First-principles data

In2 Ni1 Zr6 in P-62m / PBEsol+DMFT / maximum dynamically screened moment of a d shell in the paramagnetic state: 0.042 μB / largest instantaneous d-electron local moment: 1.075 μB / quasiparticle mass renormalization: 1.012
C1 Nb2 V1 in P6_3/mmc / r2SCAN+SOC / D(E) averaged from about 0.2 eV below to about 0.2 eV above E_F: 0.593 states/eV per atom / largest on-site spin moment: 1.821 μB / magnitude of the largest atomic orbital magnetic moment: 0.040 μB
F6 Pd1 Sn1 in R-3m / N12 (remark: without LO-TO splitting) / highest Γ-point phonon frequency: 557 1/cm
delafossite LaCuO2 in R-3m, +0.8% biaxial strain in the (10-10) plane / HSE06 / calculated band-gap energy: 3.87 eV
SeS (selenium monosulfide) in C2 / rev-vdW-DF2 / harmonic mean of the directional hole effective masses: 1.097 m_e
Au5 Sr1 Zn1 in I-4m2, at p = 10 GPa / PBEsol / atomic volume: 17.7 A^3/atom
Ba1 Ge7 P12 in R-3, -1% biaxial strain parallel to (0001) / r2SCAN / unit cell dimension a: 12.59 Å / length of lattice vector c: 9.383 Å / mass density: 3.934 g/cm³ / mean nearest-neighbor separation: 2.300 Å / minimum first-shell coordination distance d_min of Ge: 2.285 Å / longest Ge bond length in the first coordination shell: 2.546 Å; vs measured: unstrained Ba1 Ge7 P12 (R-3): a = 12.631 Å (powder X-ray diffraction)
Ag5 Co1 Sn2 in R3m / HSE06 / magnetic moment: 0.25 μ_B/atom
AuInO2 in R-3m, on the lattice of AgInO2 / MACE-MPA-0 (machine-learned potential) (remark: without LO-TO splitting) / highest Γ-point phonon frequency: 505 1/cm
Sc2Cu2Al2InSn in Cmmm / PET-MAD-S 1.6 (machine-learned potential) (remark: without LO-TO splitting) / highest Γ-point phonon frequency: 320 1/cm
Ni1 O4 Sr3 in R-3c / MACE-MPA-0 (machine-learned potential) / elastic modulus C44: 43.53 GPa / Poisson's ratio (Hill): 0.281 / longitudinal sound speed in the polycrystalline material: 5.333 km s⁻¹ / S-wave velocity of the polycrystalline material: 2.945 km s⁻¹ / elastic Debye temperature θ_D: 387.5 K
Cr1 Pt3 in I4/mmm, in the ferromagnetic phase / r2SCAN (remark: doubtful: it includes the strain energy of another functional's geometry) / formation enthalpy: -0.28 eV/atom
In1 Ti1 Zn1 in P6_3/mmc / LDA (remark: without LO-TO splitting) / highest Γ-point phonon frequency: 234 1/cm
Ag1 Co8 Ni1 Pt2 in P2/m / MACE-MPA-0 (machine-learned potential) / bulk modulus K: 199 GPa
La1 O4 Sc1 Sr1 in I4mm / WC / formation enthalpy: -3.49 eV/atom
CoGe2 (cobalt digermanide) in C2/m, +1% biaxial strain parallel to (001) / r2SCAN / longest Co bond length in the first coordination shell: 2.590 Å / perpendicular strain ε_⊥ along the (001) normal: -0.934 %
Ag1 Al4 Cu2 in R-3m / PBEsol / D(E) averaged from about 0.2 eV below to about 0.2 eV above E_F: 0.290 states/eV per atom
Al4 As4 In1 Sb1 in I-4m2 / PBEsol / atomic volume: 25.1 A^3/atom
Hf3 S3 Se2 Te1 in P3m1 / r2SCAN+D3(BJ) / calculated band-gap energy: 0.00 eV
Br1 Cl3 O4 Pb4 Sr2 in P1, -1% biaxial strain parallel to (001) / r2SCAN+rVV10 / harmonic mean of the directional hole effective masses: 2.427 m_e / elastic strain energy: 1.053 meV atom⁻¹ / ⟨σ_∥⟩ (tension positive): -0.558 GPa
ZrTaV6 in Amm2 / HSEsol / calculated band-gap energy: 0.00 eV
KMgBiI6 in P312, +1% biaxial strain in the (0001) plane / r2SCAN / CBM effective mass: 1.08 m_e
Ag1 F6 Ga1 Sn1 in P3, lattice parameters set to InSnGaF6 values / HSE06 / calculated band-gap energy: 4.57 eV
In3 Ni4 Y2 in P-3m1 / PET-OMat-S (machine-learned potential) / formation enthalpy: -0.33 eV/atom
Co3Pt2Ni in P3m1 / optB86b-vdW (remark: doubtful: it includes the strain energy of another functional's geometry) / formation enthalpy: 0.03 eV/atom
CoCuNi4Al8 in P2/m / r2SCAN / mass density: 5.220 g/cm³ / mean nearest-neighbor separation: 2.418 Å / unit cell dimension a: 6.871 Å / unit-cell edge length b: 4.034 Å / length of lattice vector c: 6.984 Å / ∠(a, c) of the conventional cell: 109.7 °
Co1 Ir4 Zr5 in P4/mmm / SevenNet-l3i5 (machine-learned potential) / lowest zone-centre optic mode frequency (negative when imaginary): 25.63 1/cm
Ge3 Pb1 Te4 in R3m / PBEsol / median optical transition energy: 1.706 eV
Al1 N1 Zr3 in Cmcm, +3% axial strain in the [010] direction / HSE06 / atomic volume: 17.6 A^3/atom
Br2 I2 K2 Te1 in Pmmn / PET-OMAD-S (machine-learned potential) / Hill shear modulus: 6.30 GPa / E_Hill: 16.07 GPa / highest phonon frequency at q = 0 for the cell used in the calculation: 166.5 1/cm / total-energy difference E − E(ordered Fmmm): 4.488 meV atom⁻¹ / Poisson's ratio (Hill): 0.275 / longitudinal sound speed in the polycrystalline material: 2.301 km s⁻¹
Pd1 Y1 in Cmcm / PET-MAD-S 1.6 (machine-learned potential) / Hill shear modulus: 25.59 GPa / E_Hill: 69.01 GPa / Poisson's ratio (Hill): 0.348 / longitudinal sound speed in the polycrystalline material: 3.900 km s⁻¹ / S-wave velocity of the polycrystalline material: 1.882 km s⁻¹ / elastic Debye temperature θ_D: 223.3 K
Co2 Mn5 Ni5 in C2/m / PBEsol (remark: doubtful) / mean distance between the manganese site and the 12 closest atoms: 2.491 Å